Relaxed structures from a DFT study of interstitial C in As2Te3 (C2/m)

They can include metastable forms and reference structures, such as a clean host or a free molecule. Learned potentials proposed many of the starting structures, and made any amorphous part.

A periodic cell (As20CTe30, charge -2), relaxed in r2SCAN+rVV10:
51
Lattice="-0.8559 0 9.9521 7.3066 -10.0542 0.0239 7.3066 10.0542 0.0239" pbc="T T T"
C 2.861 0 0.147
Te 5.414 -6.101 0.345
Te 5.412 6.104 0.335
Te 5.621 -2.084 0.378
Te 12.226 0 0.43
Te 5.624 2.085 0.372
As 9.689 -0.003 1.077
As 3.11 -1.691 1.307
As 3.114 1.693 1.304
As 10.312 -4.108 1.574
As 10.304 4.106 1.57
Te 7.636 -8.084 2.636
Te 7.622 8.081 2.629
Te 7.537 4.148 2.847
Te 7.544 -4.145 2.864
Te 7.224 -0.004 3.097
Te 3.812 -3.985 3.385
Te 10.959 -2.007 3.369
Te 10.945 2.009 3.366
Te 3.823 3.986 3.39
Te 3.728 -0.001 3.656
As 1.139 -0.004 4.17
As 8.649 -6.106 4.306
As 8.511 -2.067 4.324
As 8.489 2.058 4.306
As 8.634 6.111 4.293
As 4.982 -6.029 5.479
As 4.975 6.029 5.475
As 12.631 0.005 5.701
As 5.333 -1.99 5.905
As 5.327 1.989 5.905
Te 10.102 0.005 6.465
Te 9.89 -4.108 6.597
Te 9.9 4.103 6.605
Te 2.83 -1.985 6.724
Te 2.825 1.976 6.727
Te 6.257 -7.986 7.101
Te 6.229 -4.192 7.112
Te 6.221 4.19 7.105
Te 6.254 7.997 7.106
Te 6.415 -0.001 7.387
As 10.833 -2.056 8.511
As 10.828 2.067 8.516
As 3.571 -3.992 8.558
As 3.57 3.981 8.559
As 3.581 -0.006 8.837
Te -0.021 0.009 9.403
Te 8.295 -2.177 9.51
Te 8.29 2.175 9.509
Te 8.426 -6.268 9.703
Te 8.426 6.264 9.697

A periodic cell (As20CTe30, charge -1, atomic moments summing to 0.6 μB), relaxed in r2SCAN+rVV10:
51
Lattice="-0.8559 0 9.9521 7.3066 -10.0542 0.0239 7.3066 10.0542 0.0239" pbc="T T T"
C 2.89 -0.013 0.096
Te 5.417 -6.085 0.374
Te 5.575 -2.094 0.428
Te 5.62 2.091 0.385
Te 5.395 6.075 0.35
Te 12.39 -0.022 0.458
As 3.038 -1.71 1.232
As 9.855 -0.08 1.227
As 3.147 1.653 1.34
As 10.254 -4.152 1.519
As 10.291 4.051 1.547
Te 7.528 8.097 2.69
Te 7.586 -8.046 2.775
Te 7.502 4.133 2.774
Te 7.511 -4.17 2.874
Te 7.264 0.008 2.917
Te 3.772 -3.971 3.416
Te 10.892 -1.997 3.384
Te 10.909 2.04 3.405
Te 3.829 3.991 3.372
Te 3.736 -0.001 3.61
As 1.157 -0.003 4.226
As 8.555 6.127 4.223
As 8.438 -2.06 4.268
As 8.422 2.048 4.256
As 8.679 -6.101 4.353
As 4.911 -5.927 5.428
As 5.039 6.009 5.542
As 12.616 -0.062 5.707
As 5.338 -1.973 5.884
As 5.333 1.98 5.881
Te 10.12 0.021 6.512
Te 9.934 -4.076 6.613
Te 2.849 -1.984 6.717
Te 2.829 1.96 6.714
Te 9.899 4.093 6.677
Te 6.246 -7.943 6.967
Te 6.211 -4.164 7.112
Te 6.199 4.153 7.152
Te 6.279 7.986 7.177
Te 6.448 0.017 7.349
As 3.556 -4.041 8.537
As 10.859 2.022 8.539
As 3.524 3.987 8.534
As 10.871 -2.061 8.567
As 3.656 -0.045 8.838
Te 0.097 0.242 9.206
Te 8.316 -2.136 9.553
Te 8.336 2.109 9.605
Te 8.396 -6.23 9.708
Te 8.393 6.245 9.659

A periodic cell (As20CTe30, charge -2), relaxed in r2SCAN+rVV10 with forces of up to 0.31 eV/Å left:
51
Lattice="-0.8559 0 9.9521 7.3066 -10.0542 0.0239 7.3066 10.0542 0.0239" pbc="T T T"
Te 5.607 1.971 0.188
Te 5.238 -2.109 0.399
Te 5.234 6.064 0.392
Te 5.245 -6.164 0.528
Te 12.541 0.087 0.538
As 9.989 -3.93 1.299
As 2.677 -2.16 1.26
As 9.966 0.283 1.503
As 9.977 3.715 1.499
As 3.185 1.969 1.715
C 10.139 1.994 2.688
Te 7.284 3.971 2.701
Te 7.3 -0.013 2.764
Te 7.408 8.096 2.84
Te 7.963 -8.058 2.869
Te 7.461 -4.13 2.923
Te 3.5 -4.239 3.39
Te 10.867 -1.85 3.4
Te 3.789 -0.145 3.473
Te 3.856 4.07 3.477
Te 12.091 1.985 3.589
As 8.693 1.998 3.986
As 8.407 -1.989 4.236
As 8.325 5.96 4.185
As 1.351 -0.126 4.399
As 8.744 -5.946 4.495
As 5.01 1.987 5.608
As 5.266 -6.091 5.712
As 12.547 0.002 5.719
As 5.29 6.174 5.834
As 5.365 -2.227 5.865
Te 10.07 -3.933 6.596
Te 2.834 -2.178 6.567
Te 10.064 0.029 6.596
Te 10.078 3.941 6.585
Te 2.618 1.969 6.677
Te 6.194 -0.032 7.103
Te 6.172 3.994 7.079
Te 6.225 -8.077 7.25
Te 6.387 -4.101 7.499
Te 6.34 8.033 7.464
As 10.805 1.997 8.539
As 3.525 -4.182 8.639
As 3.561 -0.082 8.59
As 3.552 4.022 8.616
As 10.826 -1.892 8.675
Te 8.216 1.995 9.406
Te 8.219 5.964 9.546
Te 8.217 -2.005 9.576
Te 1.038 0.011 9.728
Te 8.342 -6.121 9.784

A periodic cell (As20CTe30, charge -1, atomic moments summing to 0.6 μB), relaxed in r2SCAN+rVV10 with forces of up to 0.11 eV/Å left:
51
Lattice="-0.8559 0 9.9521 7.3066 -10.0542 0.0239 7.3066 10.0542 0.0239" pbc="T T T"
Te 5.579 1.962 0.289
Te 5.227 -2.108 0.423
Te 5.248 6.065 0.392
Te 5.231 -6.128 0.513
Te 12.543 0.057 0.521
As 2.682 -2.16 1.308
As 10.018 -3.936 1.353
As 10.001 0.279 1.508
As 9.997 3.728 1.503
As 3.167 1.962 1.615
Te 7.788 -8.069 2.638
Te 7.237 3.955 2.591
Te 7.28 -0.011 2.667
C 10.176 2.005 2.695
Te 7.34 8.063 2.735
Te 7.409 -4.086 2.825
Te 3.435 -4.196 3.43
Te 10.836 -1.892 3.442
Te 3.665 -0.135 3.443
Te 3.725 4.048 3.452
Te 11.989 2.003 3.785
As 8.602 2.004 3.921
As 8.234 5.949 4.127
As 8.352 -1.982 4.196
As 1.187 -0.067 4.237
As 8.565 -6.038 4.302
As 5.098 1.98 5.683
As 5.38 -6.017 5.864
As 5.453 -2.192 5.923
As 12.641 -0.061 5.853
As 5.376 6.147 5.885
Te 10.151 -3.99 6.625
Te 2.909 -2.13 6.569
Te 10.122 0.014 6.615
Te 10.156 3.962 6.595
Te 2.673 1.967 6.671
Te 6.245 -0.014 7.216
Te 6.221 3.97 7.179
Te 6.276 -8.079 7.354
Te 6.442 8.004 7.512
Te 6.477 -4.06 7.584
As 10.863 1.995 8.547
As 3.52 -4.153 8.627
As 10.82 -1.917 8.649
As 3.553 -0.141 8.559
As 3.552 4.083 8.579
Te 8.249 1.987 9.458
Te 8.241 5.962 9.537
Te 8.247 -1.999 9.591
Te 8.365 -6.078 9.726
Te 1.055 -0.016 9.675

A periodic cell (As20CTe30, charge +2), relaxed in r2SCAN+rVV10 with forces of up to 0.20 eV/Å left:
51
Lattice="-0.8559 0 9.9521 7.3066 -10.0542 0.0239 7.3066 10.0542 0.0239" pbc="T T T"
Te 5.4 -2.062 0.377
Te 5.621 2.025 0.433
Te 5.231 6.076 0.43
Te 5.384 -6.152 0.518
Te 12.667 -0.005 0.523
As 9.823 -3.833 1.387
As 3.085 1.78 1.389
As 2.87 -2.244 1.478
As 10.123 3.885 1.489
As 10.132 0.028 1.601
Te 7.184 -3.828 2.538
Te 7.417 8.024 2.646
Te 7.355 3.998 2.689
Te 7.534 -8.153 2.77
Te 7.375 0.035 2.769
Te 3.693 -0.101 3.377
Te 3.744 4.04 3.428
Te 3.489 -3.994 3.52
Te 10.76 -2.03 3.509
Te 10.814 2.031 3.529
As 8.207 -2.042 4.203
As 1.188 -0.095 4.212
As 8.251 6.055 4.219
As 8.281 2.035 4.288
As 8.534 -6.26 4.378
As 4.719 2.408 5.197
As 5.225 6.184 5.775
As 5.472 -6.079 5.884
As 12.753 -0.044 5.887
As 5.484 -2.201 5.968
Te 2.235 2.189 6.274
Te 10.224 -0.006 6.608
Te 10.251 4.004 6.643
Te 10.028 -3.926 6.705
Te 2.977 -1.963 6.848
Te 6.116 3.996 6.898
Te 6.537 -0.119 7.162
Te 6.359 -8.107 7.418
Te 6.329 8.027 7.404
Te 6.426 -4.181 7.509
As 4.233 0.751 8.113
As 10.884 1.899 8.625
As 3.437 4.325 8.585
As 3.66 -4.287 8.712
As 10.894 -1.926 8.697
C 3.397 -0.895 8.737
Te 1.453 -0.116 9.431
Te 8.396 5.915 9.622
Te 8.324 -6.039 9.725
Te 8.307 -1.913 9.651
Te 8.355 1.971 9.659

A periodic cell (As40CTe60, charge +2), relaxed in r2SCAN+rVV10:
101
Lattice="-14.6132 0 -0.0479 -6.4507 10.0542 -9.9761 -6.4507 -10.0542 -9.9761" pbc="T T T"
Te -14.78 -0.009 -19.632
As -17.334 -0.029 -18.556
Te -12.583 -2.006 -17.08
Te -19.929 -0.015 -17.112
Te -12.704 2.026 -17.142
Te -23.766 0.148 -16.717
Te -16.409 -2.016 -16.628
Te -16.419 1.986 -16.599
As -11.627 4.047 -15.653
As -18.839 -2.019 -15.588
As -11.581 0.056 -15.618
As -18.861 1.984 -15.599
As -11.474 -3.976 -15.528
As -22.397 -2.006 -14.416
As -15.119 3.96 -14.413
As -15.085 -4.038 -14.325
As -15.067 -0.064 -14.312
As -22.292 2.025 -14.319
Te -17.553 -4.018 -13.383
Te -10.219 -1.966 -13.36
Te -10.163 2.055 -13.371
Te -10.198 -6.018 -13.331
Te -17.51 -0.026 -13.315
Te -17.537 4.014 -13.339
Te -10.212 5.997 -13.308
Te -21.32 -3.997 -12.882
Te -21.298 -0.003 -12.873
Te -14.012 1.996 -12.857
Te -13.987 5.993 -12.931
Te -14.014 -6.046 -12.825
Te -14.031 -2.058 -12.758
Te -21.266 4.019 -12.788
As -16.789 -6.22 -11.586
As -9.335 -4.007 -11.424
As -9.306 0.013 -11.375
As -16.578 2.026 -11.415
As -16.556 5.993 -11.436
As -9.311 7.992 -11.38
As -9.248 -8.004 -11.316
As -16.657 -1.988 -11.29
As -9.293 3.987 -11.34
Te -19.445 -6.566 -10.971
Te -11.822 -8.055 -10.321
Te -11.875 -4.021 -10.304
Te -19.282 -1.843 -10.343
Te -11.848 0.014 -10.31
Te -19.127 2.043 -10.285
Te -11.844 4.013 -10.303
Te -19.101 6.041 -10.34
Te -11.852 8.025 -10.308
Te -15.72 -8.075 -9.745
Te -8.341 -6.018 -9.681
Te -8.358 -2.003 -9.675
Te -15.641 0.029 -9.66
Te -15.601 4.021 -9.688
Te -8.335 6.047 -9.658
Te -15.586 8.006 -9.67
Te -8.327 2 -9.632
Te -15.843 -4.006 -9.376
As -19.106 -4.124 -9.006
As -18.331 -8.167 -8.835
As -10.925 -6.037 -8.57
As -10.903 -1.995 -8.612
As -10.888 2.035 -8.553
As -18.145 4.091 -8.597
As -10.887 6.037 -8.564
As -18.141 8.032 -8.589
As -18.176 0.159 -8.528
C -17.487 -3.916 -7.897
Te -13.473 -6.061 -7.155
Te -13.505 -2.013 -7.173
Te -13.461 2.028 -7.125
Te -6.122 4.091 -7.099
Te -13.454 6.018 -7.107
Te -6.297 -3.928 -7.006
Te -6.111 0.03 -6.977
Te -17.358 -5.865 -6.848
Te -9.992 -4.042 -6.653
Te -9.931 4.024 -6.654
Te -17.187 -2.104 -6.608
Te -9.969 0 -6.637
Te -17.234 2.047 -6.649
Te -17.195 6.046 -6.623
As -12.433 -0.027 -5.674
As -12.421 -4.019 -5.639
As -5.07 2.106 -5.564
As -12.345 4.046 -5.58
As -4.948 -1.834 -5.316
As -16.055 -0.067 -4.55
As -15.912 -4.065 -4.362
As -8.625 -2.051 -4.443
As -8.465 1.988 -4.436
As -15.919 4.034 -4.414
Te -11.055 -2.048 -3.407
Te -3.835 -0.008 -3.432
Te -10.931 1.976 -3.445
Te -14.895 -2.009 -2.978
Te -14.803 1.898 -3.04
Te -7.503 -0.064 -2.894
As -10.054 -0.112 -1.445
Te -12.668 -0.157 -0.423

A periodic cell (As40CTe60, charge +2), relaxed in r2SCAN+rVV10:
101
Lattice="-14.6132 0 -0.0479 -6.4507 10.0542 -9.9761 -6.4507 -10.0542 -9.9761" pbc="T T T"
Te -14.836 0.001 -19.607
As -17.383 -0.023 -18.516
Te -12.704 -2.063 -17.215
Te -19.971 -0.037 -17.074
Te -12.689 1.927 -17.127
Te -23.79 -0.061 -16.681
Te -16.417 -2.021 -16.616
Te -16.472 1.989 -16.592
As -11.649 -0.061 -15.676
As -11.632 -4 -15.642
As -18.858 -2.049 -15.567
As -18.924 1.979 -15.564
As -11.674 3.839 -15.535
As -22.732 2.363 -14.801
As -15.067 -4.058 -14.363
As -15.021 -0.039 -14.37
As -15.06 3.991 -14.346
As -22.226 -2.083 -14.173
Te -10.585 2.194 -13.67
Te -17.517 -4.036 -13.362
Te -17.466 -0.015 -13.351
Te -17.524 3.991 -13.351
Te -10.217 -5.995 -13.317
Te -10.287 6.089 -13.279
Te -10.057 -1.877 -13.055
Te -21.421 4.064 -13.1
Te -14.013 -6.066 -12.865
Te -13.961 -2.044 -12.863
Te -14.019 6.017 -12.863
Te -21.249 -4.149 -12.767
Te -21.045 -0.146 -12.757
Te -13.976 1.993 -12.843
As -8.705 0.825 -11.768
As -9.37 -8.11 -11.401
As -16.621 -6.015 -11.368
As -16.558 -2.031 -11.424
As -16.587 2.009 -11.402
As -9.381 4.252 -11.441
As -16.616 6.015 -11.445
As -9.357 8.098 -11.366
As -9.309 -4.211 -11.273
C -9.603 -0.813 -11.171
Te -19.129 -1.979 -10.385
Te -11.574 -0.119 -10.436
Te -19.171 5.982 -10.385
Te -11.895 -8.088 -10.308
Te -19.184 -6.042 -10.339
Te -11.859 -4.078 -10.287
Te -19.117 2.013 -10.332
Te -11.857 4.021 -10.284
Te -11.894 8.044 -10.293
Te -15.673 -8.07 -9.678
Te -15.679 -4.033 -9.667
Te -8.421 -1.983 -9.685
Te -15.598 -0.009 -9.677
Te -15.629 4.035 -9.68
Te -8.38 6.051 -9.691
Te -15.669 8.031 -9.705
Te -8.379 -6.114 -9.574
Te -8.17 2.091 -9.516
As -18.373 -3.91 -8.702
As -18.218 8.012 -8.655
As -18.2 -8.137 -8.639
As -10.939 -6.141 -8.553
As -18.131 0.058 -8.576
As -10.783 2.001 -8.597
As -18.146 4.066 -8.607
As -10.937 6.053 -8.548
As -10.902 -2.153 -8.431
Te -6.362 -3.768 -7.394
Te -6.195 0.113 -7.162
Te -13.554 -6.081 -7.118
Te -13.5 -2.031 -7.111
Te -13.444 1.977 -7.145
Te -6.185 4.043 -7.129
Te -13.479 6.008 -7.113
Te -17.26 2.032 -6.65
Te -17.341 -5.986 -6.59
Te -10.021 -4.072 -6.603
Te -17.377 -2.017 -6.626
Te -9.956 -0.041 -6.601
Te -9.944 4.008 -6.649
Te -17.32 6.074 -6.649
As -5.297 -1.989 -5.748
As -12.485 -4.067 -5.585
As -12.39 0.004 -5.569
As -5.108 2.049 -5.606
As -12.379 3.964 -5.604
As -16.015 -3.873 -4.446
As -8.674 -2.027 -4.423
As -15.994 0.015 -4.435
As -8.673 1.998 -4.417
As -15.914 4 -4.38
Te -11.115 -2.038 -3.371
Te -11.123 1.999 -3.41
Te -3.821 0.011 -3.342
Te -14.899 -1.964 -2.898
Te -7.598 -0.02 -2.908
Te -14.892 1.977 -2.897
As -10.168 -0.031 -1.474
Te -12.723 -0.008 -0.387

A periodic cell (As40CTe60, charge -2), relaxed in r2SCAN+rVV10:
101
Lattice="-14.6132 0 -0.0479 -6.4507 10.0542 -9.9761 -6.4507 -10.0542 -9.9761" pbc="T T T"
Te -14.91 0.096 -19.55
As -17.562 0.329 -18.485
C -17.411 2.018 -17.286
Te -20.141 -0.083 -17.223
Te -12.28 2.011 -17.08
Te -12.606 -1.975 -17.04
Te -16.498 -1.866 -16.649
Te -23.588 -0.055 -16.582
Te -15.43 1.999 -16.488
As -18.842 2.022 -15.96
As -18.943 -1.999 -15.652
As -11.554 -4.04 -15.605
As -11.399 -0.046 -15.482
As -11.388 4.072 -15.464
As -15.049 0.016 -14.468
As -15.038 3.961 -14.474
As -15.081 -3.953 -14.416
As -22.345 -2.051 -14.371
As -22.365 2.007 -14.429
Te -10.225 -6.039 -13.361
Te -17.544 -3.989 -13.406
Te -17.492 0.052 -13.442
Te -17.482 3.955 -13.444
Te -10.183 -2.054 -13.319
Te -10.172 2.004 -13.313
Te -10.193 6.068 -13.322
Te -14.018 -6.031 -13.005
Te -21.268 -0.028 -12.896
Te -13.944 1.992 -12.906
Te -21.271 4.04 -12.905
Te -21.282 -4.078 -12.839
Te -13.976 -2.115 -12.793
Te -13.968 6.123 -12.788
As -16.578 -6.047 -11.463
As -16.544 -1.997 -11.507
As -16.576 1.997 -11.505
As -16.531 5.994 -11.514
As -9.354 -8.049 -11.405
As -9.266 -0.055 -11.376
As -9.264 4.061 -11.378
As -9.374 -4.134 -11.32
As -9.36 8.151 -11.308
Te -11.99 -8.048 -10.553
Te -11.916 -4.002 -10.385
Te -19.138 -2.037 -10.351
Te -19.106 2.001 -10.416
Te -19.135 6.042 -10.358
Te -11.906 8.023 -10.37
Te -19.096 -6.084 -10.289
Te -11.809 -0.015 -10.31
Te -11.806 4.023 -10.308
Te -15.501 -8.052 -9.838
Te -15.64 -3.999 -9.724
Te -15.614 -0.008 -9.723
Te -8.299 2.008 -9.66
Te -15.611 4.022 -9.724
Te -15.639 8.006 -9.727
Te -8.464 -6.129 -9.57
Te -8.351 -2.089 -9.635
Te -8.349 6.1 -9.635
As -18.138 -0.003 -8.656
As -18.137 4.024 -8.659
As -18.008 -8.057 -8.561
As -18.156 -3.991 -8.644
As -10.92 -2.112 -8.646
As -10.825 2.006 -8.569
As -10.918 6.125 -8.645
As -18.155 8.001 -8.649
As -11.104 -6.346 -8.517
Te -13.698 -5.944 -7.255
Te -13.507 -2.005 -7.157
Te -6.174 -0.006 -7.162
Te -6.177 4.022 -7.166
Te -13.506 6.022 -7.157
Te -6.149 -4.061 -7.052
Te -13.461 2.009 -7.141
Te -10.051 -4.179 -6.68
Te -17.249 -1.992 -6.676
Te -17.261 2.007 -6.695
Te -17.261 6.004 -6.679
Te -17.133 -5.99 -6.597
Te -9.948 -0.044 -6.648
Te -9.947 4.051 -6.646
As -12.495 -4.038 -5.68
As -5.1 2.012 -5.658
As -5.09 -1.994 -5.62
As -12.379 -0.014 -5.628
As -12.379 4.031 -5.63
As -8.694 2.001 -4.533
As -15.909 -3.998 -4.413
As -8.624 -2.099 -4.441
As -15.912 -0.009 -4.401
As -15.913 4.015 -4.398
Te -11.092 -2.06 -3.436
Te -3.771 -0.004 -3.384
Te -11.102 2.002 -3.402
Te -7.568 -0.018 -3.033
Te -14.831 -1.967 -2.874
Te -14.888 2.005 -2.855
As -10.125 -0.008 -1.494
Te -12.645 0.038 -0.321

A periodic cell (As40CTe60, charge -1, atomic moments summing to 0.6 μB), relaxed in r2SCAN+rVV10:
101
Lattice="-14.6132 0 -0.0479 -6.4507 10.0542 -9.9761 -6.4507 -10.0542 -9.9761" pbc="T T T"
Te -14.917 0.111 -19.561
As -17.534 0.327 -18.532
C -17.403 2.029 -17.325
Te -20.14 -0.061 -17.215
Te -12.61 -1.972 -17.05
Te -12.302 2.007 -17.126
Te -16.491 -1.829 -16.639
Te -23.603 -0.041 -16.574
Te -15.485 2.028 -16.443
As -18.85 2.029 -16.002
As -11.558 -4.024 -15.587
As -18.932 -1.97 -15.632
As -11.426 -0.032 -15.506
As -11.425 4.053 -15.505
As -15.102 -3.948 -14.42
As -22.353 -2.037 -14.362
As -15.064 0.016 -14.368
As -22.378 2.009 -14.406
As -15.057 3.998 -14.355
Te -10.231 -6.028 -13.375
Te -17.555 -3.978 -13.399
Te -17.516 0.061 -13.382
Te -17.511 3.972 -13.365
Te -10.193 -2.031 -13.315
Te -10.188 2.009 -13.293
Te -10.203 6.056 -13.31
Te -14.025 -6.013 -13.004
Te -21.282 -0.019 -12.873
Te -21.285 4.036 -12.883
Te -21.294 -4.067 -12.833
Te -13.982 -2.082 -12.804
Te -13.955 2.01 -12.846
Te -13.966 6.108 -12.781
As -16.58 -6.039 -11.453
As -16.596 -1.974 -11.475
As -16.581 5.993 -11.471
As -9.352 -8.041 -11.438
As -9.275 -0.028 -11.365
As -16.594 2.011 -11.427
As -9.272 4.05 -11.363
As -9.383 -4.093 -11.335
As -9.374 8.117 -11.326
Te -11.985 -8.035 -10.555
Te -11.921 -3.984 -10.372
Te -19.124 2.009 -10.366
Te -11.909 8.017 -10.356
Te -19.103 -6.079 -10.286
Te -19.15 -2.029 -10.341
Te -11.813 -0.003 -10.281
Te -11.809 4.025 -10.271
Te -19.14 6.048 -10.341
Te -15.497 -8.045 -9.835
Te -15.648 -4.002 -9.72
Te -15.629 -0.01 -9.687
Te -15.622 4.032 -9.68
Te -15.637 8.03 -9.709
Te -8.472 -6.121 -9.588
Te -8.36 -2.08 -9.636
Te -8.306 2.011 -9.64
Te -8.352 6.1 -9.634
As -18.015 -8.051 -8.562
As -11.086 -6.315 -8.566
As -18.163 -3.998 -8.633
As -10.917 -2.091 -8.62
As -18.157 0.002 -8.615
As -18.152 4.028 -8.614
As -10.91 6.119 -8.615
As -18.153 8.021 -8.629
As -10.834 2.011 -8.539
Te -13.706 -5.948 -7.259
Te -6.162 -4.064 -7.07
Te -13.51 -2.002 -7.143
Te -6.181 -0.01 -7.142
Te -13.46 2.014 -7.106
Te -6.18 4.031 -7.143
Te -13.499 6.039 -7.125
Te -10.063 -4.199 -6.671
Te -17.262 -2.001 -6.656
Te -17.274 2.009 -6.684
Te -17.262 6.019 -6.657
Te -17.156 -5.994 -6.597
Te -9.948 -0.048 -6.627
Te -9.943 4.061 -6.623
As -12.506 -4.046 -5.677
As -5.105 -2.008 -5.607
As -12.383 -0.014 -5.605
As -5.109 2.012 -5.629
As -12.376 4.045 -5.595
As -8.703 2.007 -4.523
As -15.917 -4.004 -4.399
As -8.633 -2.085 -4.424
As -15.919 -0.017 -4.402
As -15.915 4.028 -4.399
Te -11.093 -2.06 -3.416
Te -3.781 -0.008 -3.394
Te -11.107 2.006 -3.399
Te -7.57 -0.021 -3.016
Te -14.843 -1.973 -2.868
Te -14.898 2.007 -2.854
As -10.129 -0.007 -1.477
Te -12.652 0.039 -0.312

A periodic cell (As40CTe60, charge +2), relaxed in r2SCAN+rVV10:
101
Lattice="-14.6132 0 -0.0479 -6.4507 10.0542 -9.9761 -6.4507 -10.0542 -9.9761" pbc="T T T"
Te -14.775 -0.018 -19.612
As -17.355 0.007 -18.575
Te -19.933 -0.011 -17.167
Te -12.318 -1.924 -16.886
Te -12.71 2.185 -16.922
Te -16.402 -2.013 -16.669
Te -23.661 -0.172 -16.747
Te -16.447 1.996 -16.64
C -10.929 -0.629 -15.982
As -18.843 -1.985 -15.623
As -18.899 2.02 -15.64
As -11.555 4.222 -15.588
As -11.314 -4.177 -15.469
As -12.011 0.524 -14.905
As -22.47 1.956 -14.55
As -15.079 -4.032 -14.373
As -22.397 -2.035 -14.403
As -15.191 4.013 -14.436
As -15.123 0.015 -14.328
Te -10.237 -6.072 -13.353
Te -17.534 -4.039 -13.378
Te -10.246 -2.058 -13.373
Te -17.591 -0.032 -13.405
Te -10.315 2.042 -13.445
Te -17.633 4.019 -13.427
Te -10.245 6.07 -13.322
Te -21.359 0.01 -12.961
Te -21.391 3.962 -13.018
Te -14.032 -6.048 -12.865
Te -21.311 -4.022 -12.915
Te -14.084 6.025 -12.944
Te -14.054 -2.013 -12.838
Te -14.158 2.075 -12.79
As -16.652 -2.005 -11.452
As -16.734 2.005 -11.46
As -16.648 5.991 -11.524
As -16.619 -6.018 -11.439
As -9.338 -4.044 -11.385
As -9.346 -0.009 -11.356
As -9.327 8.084 -11.429
As -9.285 -8.091 -11.346
As -9.316 4.148 -11.299
Te -19.209 -2.011 -10.382
Te -19.195 6.007 -10.401
Te -11.854 -8.053 -10.322
Te -19.178 -6.042 -10.349
Te -11.869 -4.036 -10.333
Te -11.9 0.012 -10.337
Te -19.267 2.014 -10.339
Te -11.884 4.064 -10.329
Te -11.868 8.06 -10.338
Te -15.699 3.988 -9.779
Te -15.607 7.983 -9.843
Te -15.688 -8.053 -9.706
Te -15.673 -3.987 -9.712
Te -8.387 -1.985 -9.697
Te -15.717 0.031 -9.743
Te -8.397 2.014 -9.663
Te -8.335 6.044 -9.661
Te -8.343 -6.025 -9.632
As -18.111 7.966 -8.791
As -18.256 0.025 -8.661
As -18.226 3.993 -8.661
As -18.215 -8.015 -8.644
As -10.896 -6.038 -8.581
As -18.199 -3.951 -8.637
As -10.949 -1.992 -8.595
As -10.949 2.053 -8.6
As -10.925 6.083 -8.579
Te -13.507 -6.026 -7.185
Te -6.214 -3.924 -7.163
Te -13.518 -1.99 -7.178
Te -13.527 2.045 -7.164
Te -13.464 6.058 -7.18
Te -6.239 0.019 -7.142
Te -6.167 4.037 -7.05
Te -17.153 5.96 -6.752
Te -17.281 -5.989 -6.709
Te -10.004 -4.01 -6.673
Te -17.299 -1.982 -6.717
Te -10.017 0.017 -6.68
Te -17.299 1.993 -6.721
Te -9.996 4.022 -6.684
As -12.446 -4.013 -5.656
As -12.452 0.024 -5.655
As -12.429 4.033 -5.65
As -5.133 -1.953 -5.65
As -5.125 1.982 -5.638
As -15.999 -4.024 -4.484
As -8.687 -1.998 -4.475
As -15.95 4.023 -4.457
As -15.933 0.005 -4.428
As -8.66 2.013 -4.441
Te -11.119 -1.994 -3.437
Te -11.092 2.023 -3.405
Te -3.755 0.013 -3.343
Te -14.873 -2.025 -2.947
Te -7.596 -0.005 -2.941
Te -14.864 2.039 -2.927
As -10.175 -0.008 -1.521
Te -12.715 -0.016 -0.398

A periodic cell (As40CTe60, charge -2), relaxed in r2SCAN+rVV10:
101
Lattice="-14.6132 0 -0.0479 -6.4507 10.0542 -9.9761 -6.4507 -10.0542 -9.9761" pbc="T T T"
Te -14.815 0.002 -19.615
As -17.387 0.012 -18.576
Te -19.956 0.016 -17.107
Te -12.609 -1.999 -17.034
Te -12.617 2.024 -17.041
Te -16.459 -2.049 -16.645
Te -23.709 0.004 -16.59
Te -16.454 2.047 -16.641
As -18.876 -2.029 -15.613
As -18.869 2.063 -15.609
As -11.505 -3.979 -15.503
As -11.536 0.019 -15.545
As -11.519 4.017 -15.518
As -15.214 -4.094 -14.5
As -15.082 0.005 -14.453
As -15.185 4.05 -14.476
As -22.39 -1.985 -14.316
As -22.378 1.964 -14.322
Te -17.594 -4.043 -13.359
Te -17.525 0.007 -13.429
Te -17.581 4.051 -13.359
Te -10.222 -5.991 -13.273
Te -10.212 5.992 -13.273
Te -10.206 -1.963 -13.22
Te -10.192 1.968 -13.217
Te -14.023 -2.087 -13.023
Te -14.008 2.046 -12.961
Te -14.033 -5.968 -12.868
Te -21.301 -4.043 -12.887
Te -21.164 -0.008 -12.906
Te -21.293 4.024 -12.89
Te -14.021 5.956 -12.864
As -16.604 -2.043 -11.459
As -16.616 -6.047 -11.407
As -9.306 -4.012 -11.382
As -16.611 2.032 -11.438
As -9.297 3.993 -11.388
As -16.603 6.028 -11.407
As -9.319 -8.04 -11.348
As -9.316 8.018 -11.341
As -9.253 -0.002 -11.132
Te -12.765 -0.085 -10.811
Te -19.153 -2.036 -10.358
Te -19.154 2.041 -10.354
Te -11.861 -7.998 -10.297
Te -19.16 -6.047 -10.3
Te -11.813 -3.836 -10.306
Te -11.806 3.836 -10.321
Te -19.15 6.052 -10.294
Te -11.86 7.994 -10.287
C -10.818 0.01 -9.899
Te -15.64 -8.024 -9.666
Te -15.65 -3.983 -9.68
Te -15.646 3.992 -9.674
Te -15.637 8.036 -9.663
Te -8.342 -6.031 -9.64
Te -8.146 -2.064 -9.564
Te -15.782 0.011 -9.596
Te -8.151 2.07 -9.57
Te -8.337 6.029 -9.636
As -10.668 -1.639 -8.705
As -10.693 1.674 -8.737
As -18.18 -8.019 -8.579
As -10.879 -5.9 -8.577
As -18.17 -3.995 -8.566
As -18.299 0.022 -8.642
As -18.17 4.042 -8.552
As -10.873 5.931 -8.561
As -18.18 8.061 -8.58
Te -13.5 -5.957 -7.162
Te -13.512 -1.934 -7.193
Te -13.528 1.933 -7.193
Te -13.498 5.972 -7.172
Te -6.189 -4.058 -7.049
Te -6.326 0.005 -6.972
Te -6.18 4.069 -7.038
Te -17.258 -6.026 -6.638
Te -9.966 -3.959 -6.636
Te -17.326 -1.991 -6.639
Te -17.323 1.99 -6.633
Te -9.974 3.955 -6.635
Te -17.251 6.03 -6.64
Te -9.931 0.009 -6.455
As -12.422 -3.93 -5.688
As -12.429 3.936 -5.699
As -5.151 -1.995 -5.558
As -12.483 0.005 -5.644
As -5.148 2.015 -5.549
As -15.947 -4.028 -4.409
As -15.969 -0.01 -4.397
As -15.962 4.007 -4.417
As -8.618 -2.029 -4.347
As -8.615 2.006 -4.342
Te -11.058 -2.014 -3.317
Te -3.799 -0.002 -3.337
Te -11.059 2.019 -3.324
Te -14.873 -2.015 -2.898
Te -14.876 2.002 -2.905
Te -7.555 -0.009 -2.807
As -10.151 -0.01 -1.417
Te -12.705 0.001 -0.316
